First-principles data

We ran PBE+D3 on MnPt (P4/mmm, No. 123) and found that its spin moment of Mn is 3.60 μB. In experiments on MnPt (P4/mmm), the ordered moment is 4.3 μB (for Mn, neutron diffraction). When wurtzite MgTe (P6_3mc, No. 186) is calculated with revTPSS, the formation energy is -0.91 eV per atom. In the lab, MgTe (P63mc) shows a formation enthalpy of -208 kJ/mol (powder, tabulated experimental enthalpy). When AuTeI (P21/c) is calculated with PBE, the volume is 37.6 Å³ per atom. Experimentally, it has a volume of 32.36 Å³/atom (diffraction). When LiO8W2Yb (P2/c, No. 13) is calculated with B3LYP, the static dielectric constant is 14.9. When LiO8W2Yb (phase not stated) is measured, the static permittivity is 19.7 (ceramic, microwave frequency).